Simulation summary

formula; space group; case; theory; remark; result; measured
Zn2SiO4; R-3; Sb_Zn center (site 2 of 2), 1 out of 12; TASK; -; M_tot per cell 0.996 Bohr magnetons; -
InS; R-3m; sheet, 1 layer; rVV10; -; cleavage energy E_cl 0.32 J/m²; -
GeO2; Ima2; -; hybrid DFT (HSE06); -; "calculated largest gap near E_F 5.660 eV; calculated highest occupied to lowest unoccupied eigenvalue gap 5.660 eV"; GeO2 (amorphous): optical gap = 5.6 eV (absorption edge, fused glass)
YFe4Si2; P42/mnm; -; hybrid DFT (HSE06); -; calculated E_gap 0.00 eV; -
Al2Se5; C2/m; neutral Al vacancy, 42-atom cell, Se-rich; optB88-vdW; doubtful: it includes the strain energy of another functional's geometry; energy of formation 1.92 eV; -
Sc4InGeC2; P-6m2; neutral Ge-on-C antisite, 32-atom cell, from the pure elements; DFT (PBEsol); -; energy of formation 2.12 eV; -
ScTaN2; P63/mmc; Sb_Sc center, 1 out of 8; DFT (PBEsol); doubtful; substitution energy 7.85 eV; -
TiS3; P21/m; Co_Ti center, 12.5% Co substitution; r2SCAN+rVV10; -; "M_tot per cell 1 Bohr magnetons; highest spin moment of any atom 1.178 Bohr magnetons"; -
InSn3Te4; P4/mmm; Pb substituting for Sn (site 1 of 2), 1 in 12; DFT (r2SCAN); -; electronic DOS in a window of about ±0.4 eV centered on the Fermi energy 0.238 states/eV per atom; -
(11-20)-oriented CuBiS2 surface; R-3m; film thickness 8.3 Å; r2SCAN+D4; -; calculated lowest direct band-gap energy E_dir 1.819 eV; bulk CuBiS2 (Pnma): band gap = 1.65 eV
A15-type V3Ge; -; W_V center, 1 out of 24; DFT (r2SCAN); -; "lattice parameter a 4.746 angstrom; mean dopant–neighbour distance over the 14 closest atoms 2.770 angstrom; per-atom volume change ΔV/V_0 0.639 %"; -
Ti5In; -; (010) film, about 12 Å thick; LDA (VWN); -; electronic DOS in a window of about ±0.2 eV centered on the Fermi energy 1.647 states/eV per atom; -
C-type Lu2Si2O7; -; -; r2SCAN0+SOC; -; "calculated largest gap near E_F 7.563 eV; calculated highest occupied to lowest unoccupied eigenvalue gap 7.563 eV"; optical gap = 7.15 eV (10 K, exciton peak in synchrotron VUV luminescence excitation)
Ga4SnSb2Se; I-42m; Te_Sb center, 1 out of 8; r2SCAN+SOC; doubtful: it includes the strain energy of another functional's geometry; substitution energy 0.25 eV; -
Ta2Mo3S5Se5; Cm; -; HSE06+D3(BJ); -; calculated E_gap 0.00 eV; -
LaCu2Al3; P6/mmm; neutral V_La center, 72-atom simulation cell, with respect to the elemental phases; DFT (r2SCAN); doubtful; energy of formation 4.24 eV; -